Calculated properties

According to PBEsol, Pd3Co (P6_3/mmc, hexagonal) (ε_biax = +1.5% in the (0001) plane) has an energy relative to the unstrained cell of 6.287 meV/atom and a mean in-plane stress, positive in tension of 4.562 GPa.
According to r²SCAN, Au4In3Sb (Fmmm, orthorhombic) has a volume of 23.0 Å³ per atom.
At the rVV10 level, Fe3GeTe2 (P63/mmc) shows an elastic constant C13 of 14.87 GPa, an elastic constant C33 of 55.08 GPa, an elastic constant C44 of 12.86 GPa, a largest spin moment on one atom of 2.458 μB and a Poisson's ratio (Hill average) of 0.308. In the lab, Fe3GeTe2 (P63/mmc) shows an ordered moment of 1.625 μB (for Fe, saturation moment per Fe at 0 K).
At the HSE06 level, RbErS2 (R-3m) (-1% uniaxial strain along [1-100]) shows a largest spin moment on one atom of 2.963 μB.
At the rev-vdW-DF2 level, NbW2MoSe8 (Imm2, orthorhombic) shows an energy of formation of -0.66 eV per atom.
According to HSE06, BeSe2 (Pnnm, orthorhombic) (pressure: 6 GPa) has a longest distance from Se to its first shell of neighbours of 2.401 Å and a change in volume of -6.548 %.
According to LDA, FeRhAl2 (P4/mmm) (on the lattice of FeCoAl2) has a density of states within about 0.2 eV of the Fermi level of 0.678 states/eV per atom, a mean Fermi velocity of 3.282 10⁵ m/s, a spin polarisation near the Fermi level of -27.16 % and a largest spin moment on one atom of 0.239 μB.
At the PBEsol level, TiNbO4 (I-4m2, tetragonal) (at the lattice parameters of TiVO4) shows a density of states within about 0.2 eV of the Fermi level of 0.649 states/eV per atom.
At the HSE06 level, KGaGeO4 (C2, monoclinic) (remark: doubtful: it includes the strain energy of another functional's geometry) shows an energy relative to the I-4 order with 100% unlike pairs of 27.63 meV/atom.
At the evGW0@PBEsol level, C2N2S2Se (Pnma, orthorhombic) (pressure: 1.5 GPa) shows a calculated band gap of 3.95 eV.
At the LDA (VWN) level, Sb2O3 (P21/m) (at 8 GPa) shows a calculated band gap of 2.23 eV. In experiments on Sb2O3 (phase not stated) at ambient pressure, the band gap is 4.2 eV.
At the PET-MAD-S 1.6+D3(BJ) (machine-learned potential) level, RuIn3 (P4_2/mnm, tetragonal) (ε_biax = +1.5% in the (110) plane) shows a volume of 22.4 Å³ per atom.
At the r2SCAN-L level, SiCoGe (Pnma, orthorhombic) shows a calculated band gap of 0.00 eV.
According to TM, Pb2MgSnS4 (R-3m) (remark: doubtful: the gap is so narrow that the bands may be crossed or inverted) has a calculated smallest direct gap of 0.407 eV.
According to r²SCAN, Ni3PO7 (R3m, rhombohedral) has a net moment of 0.00 μB per atom.
According to r²SCAN, Cu4MnTe4 (I-42m) has a lattice constant a of 5.923 Å, a lattice constant c of 12.00 Å, a density of 6.467 g/cm³ and a mean distance to the nearest neighbour of 2.572 Å.